| Crystal | Symmetry | System | Functional | Remark | Result | experiment |
|---|---|---|---|---|---|---|
| Cd$_2$TaNbO$_7$ | Imma | - | r2SCAN | - | net moment 0.00 μB/atom | - |
| SnWO$_4$ | P2$_1$/c | - | r2SCAN | - | volume 14.6 Å³/atom | SnWO4 (Pnna): volume = 13.65 Å³/atom (diffraction) |
| Ta$_6$Ru$_6$SiTe$_{23}$ | Cm | - | r2SCAN | - | volume 27.7 Å³/atom | - |
| Hf2VCo3 | R-3m | - | r2SCAN | - | shear modulus 90 GPa; Young's modulus 236 GPa | - |
| KNaAl$_2$Te$_2$Se$_2$ | C2/c | - | r2SCAN+rVV10 | - | volume 30.4 Å³/atom | - |
| Cu(NO$_3$)$_2$ | I4$_1$/a | (001) surface | r2SCAN+U | - | ionization energy 7.72 eV | - |
| V$_7$Te | Pm-3 | - | r2SCAN | - | mean surface energy of the equilibrium shape 2.08 J/m²; flatness of the equilibrium shape 1; elongation of the equilibrium shape 1; sphericity of the equilibrium shape 0.97; formation energy of a 5 nm particle 0.126 eV per atom | - |
| Mo$_{10}$Ru$_{15}$Ir$_{14}$Zn$_{21}$ | C2/m | spin-restricted | r2SCAN | - | volume 14.0 Å³/atom | - |
| ZnThN2 | Pnma | (112) surface | r2SCAN | on (112), C next to Th, H to N and Th | barrier to splitting gaseous CH4 in r2SCAN 0.62 eV; barrier to splitting adsorbed CH4 in r2SCAN 0.83 eV; transition-state energy for splitting CH4 in r2SCAN 0.62 eV | - |
| Ba3In8Al6Si6O35F2 | C2 | - | HSE06 | - | calculated least direct gap 3.60 eV; calculated band gap with spin-orbit coupling 3.59 eV | - |
| half-Heusler TiNiSn | - | H interstitial | r2SCAN | - | volume that one added H atom takes up 2.8 Å³; change of the cell's net moment with one H atom added 0.00 μB | - |
| LiLuF$_4$ | I4$_1$/a | - | r2SCAN | - | shear modulus 36 GPa; Young's modulus 95 GPa | - |
| Ti$_2$TaSiB$_2$ | Cmcm | - | r2SCAN | - | net moment 0.00 μB/atom | - |
| ThZnAsN | P4/nmm | - | r2SCAN | - | bulk modulus 83 GPa | - |
| Cu$_3$Be$_2$B$_3$Te$_8$ | P222$_1$ | - | r2SCAN | - | electronic permittivity by r2SCAN 9.94 | - |
| BaS2 | C2/c | - | r2SCAN | - | density 3.74 g/cm³; energy above competing phases -8 meV/atom; cohesive energy 4.32 eV/atom | density = 3.84 g/cm³ (YbS2 type, single crystal, X-ray density, X-ray diffraction) |
| HfSn2O6 | Pmmm | (113) surface | r2SCAN | - | surface energy 1.68 J/m2 | - |
| MgCuGaSn$_3$As$_6$ | P3m1 | - | r2SCAN+rVV10 | - | volume 22.7 Å³/atom | - |
| YRh$_3$ | R-3m | (11-20) surface | r2SCAN | - | surface energy 2.00 J/m2 | - |
| KTiAs$_2$ | P6$_3$/mmc | - | r2SCAN | - | bulk modulus 46 GPa | - |
| FeNi$_2$Te | I4/mmm | - | r2SCAN | - | shear modulus 23 GPa; Young's modulus 56 GPa | - |
| Li$_2$Sn$_3$Br$_8$ | C2/m | - | HSEsol | - | calculated least direct gap 3.01 eV; calculated band gap with spin-orbit coupling 2.96 eV; density 4.09 g/cm³; energy above competing phases 46 meV/atom | - |
| BeCN$_2$ | P-1 | - | r2SCAN | - | volume 9.6 Å³/atom | - |
| PbSnNb$_2$S$_4$ | P3m1 | spin-restricted | r2SCAN+rVV10 | - | energy of formation -0.99 eV/atom | - |
| Cs$_2$ZnInBi$_2$ | Ibam | - | r2SCAN+rVV10 | - | bulk modulus 20 GPa | - |
| TaVAuC | P-3m1 | - | r2SCAN | - | calculated band gap 0.00 eV | - |
| FeSb8(BF4)7F36 | Pm | (110) surface | r2SCAN+rVV10 | - | surface energy 0.12 J/m2 | - |
| Sc$_2$TaNbSi$_4$O$_{16}$ | P-4m2 | - | r2SCAN | - | bulk modulus 235 GPa | - |
| RuOsP$_4$ | P2/m | - | r2SCAN+rVV10 | - | volume 14.6 Å³/atom | - |
| BaC$_2$O$_2$N$_2$ | R-3c | - | r2SCAN | - | depth of the self-trapped hole's level 2.20 eV; hole self-trapping energy 0.91 eV | - |
| MgV$_{10}$Cu$_7$ | C2/m | (001) surface | the study of adsorption in HSE06+D4 (starting from r2SCAN's structures) | - | adsorption energy of O by HSE06+D4 0.31 eV | - |
| InAl$_4$N$_5$ | Cmc2$_1$ | - | DD-RSH-CAM with spin-orbit coupling | - | calculated excess of the least direct gap over the band gap by DD-RSH-CAM 0.00 eV | - |